Calculated properties

[r²SCAN+rVV10] trigonal Bi3Zr2Te4 (space group #147): formation enthalpy = -0.7 eV atom⁻¹
[r²SCAN+rVV10] cubic CsVN2 (space group #227): formation enthalpy = -1.0 eV atom⁻¹
[r²SCAN] cubic Ta7Mo5Os4 (space group #215): formation enthalpy = -0.4 eV atom⁻¹
[r²SCAN] tetragonal Pd4Sn (space group #87): formation enthalpy = -0.4 eV atom⁻¹
[r²SCAN] monoclinic LiAgZn4Al2O8 (space group #4): formation enthalpy = -2.1 eV atom⁻¹
[r²SCAN] CaYAlO4 (space group I4mm): formation enthalpy = -3.5 eV atom⁻¹
[r²SCANh] TlLa7GaAl7O24 (space group R3): formation enthalpy = -3.3 eV atom⁻¹
[r²SCAN] rhombohedral Ba13W10O39 (space group #166): formation enthalpy = -2.8 eV atom⁻¹
[r²SCAN] orthorhombic Nb2Ga2GeSi (space group #38): formation enthalpy = -0.4 eV atom⁻¹
[r²SCAN] orthorhombic BeScAlO4 (space group #62): formation enthalpy = -3.4 eV atom⁻¹
[GGA-PBEsol] tetragonal Hf3TeSe (space group #107): formation enthalpy = -0.8 eV atom⁻¹
[r²SCAN] monoclinic Bi2WO6 (space group #12): formation enthalpy = -1.8 eV atom⁻¹; vs observed: Bi2WO6 (Pca21): formation enthalpy -1441 kJ/mol (oxide-melt solution calorimetry)
[r²SCAN] monoclinic Ga10O14S (space group #12): formation enthalpy = -2.0 eV atom⁻¹
[r²SCAN] Ba8Zn4TaW3O24 (space group Pm-3m): formation enthalpy = -2.7 eV atom⁻¹
[r²SCAN] orthorhombic TiTaB2 (space group #63): formation enthalpy = -0.9 eV atom⁻¹
[r²SCAN+rVV10] cubic Y3GaN (space group #221): formation enthalpy = -1.2 eV atom⁻¹